Simulation summary

| formula | space group | case | method | remark | result | measured |
|---|---|---|---|---|---|---|
| monoclinic Sn₂SiGe₄C | Cm, No. 8 | - | GGA-PBEsol | - | bulk modulus B 73 GPa | - |
| hexagonal LuCsS₂ | P6₃/mmc, No. 194 | - | HSE | - | calculated energy band gap 3.13 eV | - |
| tetragonal ZrLu₂P₃ | I4/mmm, No. 139 | - | HSE | - | electronic DOS in a window of about ±0.4 eV centered on the Fermi energy 0.215 states/eV per atom; Γ-point frequency of the computational cell's topmost phonon branch 328.2 cm-1 | - |
| monoclinic dialuminum trisulfide | C2/m, No. 12 | - | r2SCAN+D3(BJ) | without LO-TO splitting | highest phonon wavenumber at q = 0 (without LO–TO splitting) 549 cm-1 | - |
| Co2WAl | P4/mmm | - | r²SCAN | - | V/N 12.0 Å^3/atom | - |
| monoclinic CaClI | C2/m, No. 12 | at 1.5 GPa | PBEsol+D3 | - | lowest zone-center optical phonon frequency (negative if imaginary) 40.41 cm-1 | - |
| Cs2SiCl5I | I4mm | - | AM05 | - | hole eff. mass (directional harmonic avg.) 1.160 m_e | - |
| tetragonal Al₂ScYN₄ | P4/mmm, No. 123 | - | PET-OMat-S (machine-learned potential) | without LO-TO splitting | highest phonon wavenumber at q = 0 (without LO–TO splitting) 669 cm-1 | - |
| monoclinic calcium scandium oxide | P2₁/m, No. 11 | - | LDA | doubtful | hole eff. mass (directional harmonic avg.) 1.232 m_e | - |
| monoclinic SbTe₅ | P2/m, No. 10 | - | LDA | doubtful: it includes the strain energy of another functional's geometry | E_f 0.01 eV atom⁻¹ | - |
| In4AsPSb2 | Cm | - | GGA-PBEsol | - | isotropic shear modulus μ (Hill approximation) 23.87 GPa; VRH Young's modulus 61.86 GPa; Γ-point frequency of the computational cell's topmost phonon branch 299.2 cm-1; ΔH_mix relative to In₂AsSb (Cm) and In₂PSb (Cm) 1.478 meV atom⁻¹; Poisson's ratio (Voigt–Reuss–Hill average) 0.295; empirically estimated Vickers hardness 3.605 GPa | - |
| Ti2Ir2NiCuAl2 | P-4m2 | - | r²SCAN | - | 300 K lattice-scattering resistivity in the basal plane 54.72 μΩ·cm; 300 K lattice-scattering resistivity along c 64.72 μΩ·cm; dimensionless electron–phonon coupling λ_el-ph 0.635; electron mean free path λ (300 K) 2.101 nm | - |
| orthorhombic ordered GaAs₀.₅Sb₀.₅ | Pmm2, No. 25 | - | r²SCAN | doubtful: the gap is so narrow that the bands may be crossed or inverted | calculated energy band gap 0.12 eV | GaAs0.5Sb0.5 (alloy, F-43m): band gap 0.81 eV |
| cubic GaCo₄Y | F4̄3m, No. 216 | -3% uniaxial strain along [001] | SCAN | - | magnetic moment per atom 1.04 μB per atom | unstrained GaCo4Y (alloy, P6/mmm): saturation moment per atom 0.7167 μB (4 K, magnetisation to 9 T) |
| tetragonal Ru₂MoV₃ | P4/mmm, No. 123 | - | PET-OMAD-S (machine-learned potential) | without LO-TO splitting | highest phonon wavenumber at q = 0 (without LO–TO splitting) 313 cm-1 | - |
| tetragonal Ga₂SiTe | I4̄2d, No. 122 | - | PBEsol+D3 | - | lowest zone-center optical phonon frequency (negative if imaginary) 54.27 cm-1 | - |